Computed values

Hf4SbAs3Bi4 (space group I4mm) by DFT-r2SCAN (remark: doubtful) => density of states within about 0.4 eV of the Fermi level 0.190 states/eV per atom
HfNbSn (space group I4/mmm) by r²SCAN+SOC => formation energy -0.36 eV per atom
BaMgTe2 (space group Cmcm) by DFT-PBEsol => lowest optical phonon at the zone centre (negative if imaginary) -38.85 cm⁻¹, mean electronic relative permittivity 6.592, long-wavelength refractive index (mean over directions) 2.567
c-ZrO2 by DFT-PBEsol => lowest optical phonon at the zone centre (negative if imaginary) 247.4 cm⁻¹
Mo3As2P (space group R32) by DFT (LDA) => volume 15.0 Å³ per atom
Cd2ScGe (space group P4/mmm) by DFT-HSE06 => formation energy -0.34 eV per atom
Al3BP3As (space group Pmm2), +0.75% isotropic strain within the (001) plane by mBEEF => computed smallest direct gap 1.309 eV
B3As2N (space group Cmc21) by PET-OMAD-S (machine-learned potential) => volume 10.6 Å³ per atom
BeZn2HgTe4 (space group P-42m) by PET-OMat-S (machine-learned potential) => bulk modulus 44 GPa
PbZnSnS3 (space group P3m1) by MACE-MPA-0 (machine-learned potential) (remark: doubtful: it relaxed to a cell whose proportions differ from the given one's by over 8%; without LO-TO splitting) => highest zone-center phonon 267 cm⁻¹
FrLuSe2 (space group R-3m) by DFT-HSE06 => volume 32.3 Å³ per atom
Rb3CdH5 (space group I4/mcm), +0.8% isotropic strain within the (001) plane by PET-MAD-S 1.6 (machine-learned potential) => volume 21.3 Å³ per atom
Pb4CGe3 (space group P3m1) by DFT-r2SCAN (remark: without LO-TO splitting) => highest zone-center phonon 446 cm⁻¹
AlInGa2N2As2 (space group Pm), +3% isotropic strain within the (001) plane by DFT-PBEsol => volume 17.8 Å³ per atom
C15 TaV2 (space group Fd-3m), -0.8% biaxial strain in the (111) plane by DFT-PBEsol => volume 14.5 Å³ per atom; vs expt.: unstrained TaV2 (Fd-3m): volume 15.29 Å³/atom (diffraction)
ScAgCuIn (space group F-43m) by AM05 (remark: without LO-TO splitting) => highest zone-center phonon 225 cm⁻¹